1. MgTe₄Zn₃ in I-42m, No. 121: PBE+D3(BJ) calculated direct gap Eg,dir 1.520 eV [measured: MgTe4Zn3 (alloy, F-43m): band gap 2.4 eV (UV-vis-NIR transmittance)]